First-principles data

| Crystal | Symmetry | System | Theory | Remark | Calculated smallest direct gap [eV] | measured |
|---|---|---|---|---|---|---|
| In₆AlAs₇ | I-4m2, #119 | - | r²SCAN+rVV10 | - | 0.392 | - |
| beta-Sn₃N₄ | - | - | r²SCAN | - | 0.573 | Sn3N4 (Fd-3m): band gap 1.6 eV (powder, soft X-ray absorption and emission spectroscopy) |
| GaAlB₂N₄ | Cm, #8 | - | GW (G0W0 from PBE) | - | 5.528 | - |
| A-type La₂O₃ | - | -1% isotropic strain within the (0001) plane | GW (G0W0 from PBE) | doubtful: the step to a band edge, which was taken from another method's bands, may not hold here | 5.324 | La2O3 (C-form, Ia-3): optical gap 5.6 eV (film, onset of strong absorption, UV absorption edge) |
| artroeite (H₂PbAlO₂F₃) | - | +2.4% (001) biaxial strain, out-of-plane dimension fixed | GGA-PBE | - | 4.642 | - |
| Cs₄ZnCl₆ | Im-3m, #229 | +3% axial strain along [001] at fixed cross-section | HSE06@PBE | - | 5.311 | - |
| CaSn2CdO4 | Pm | at 3 GPa | HSE06@PBE | - | 1.985 | - |
| In₂AlP₃ | P3m1, #156 | +2% isotropic strain within the (11-20) plane | GW (G0W0 from PBE) | - | 1.313 | - |
| wurtzite AlN | P63mc | - | GGA-PBE | - | 3.982 | band gap 6.2 eV (wurtzite, 300 K, direct) |
| ordered MgS₀.₂₅Te₀.₇₅ | P-4m2, #115 | - | RPBE | - | 2.176 | - |
| ordered GaSe₀.₅S₀.₅ | Pmn2₁, #31 | - | GW (G0W0 from PBE) | - | 2.668 | - |
| LuAgZnP2 | P3m1 | - | GW (G0W0 from PBE) | doubtful | 1.103 | - |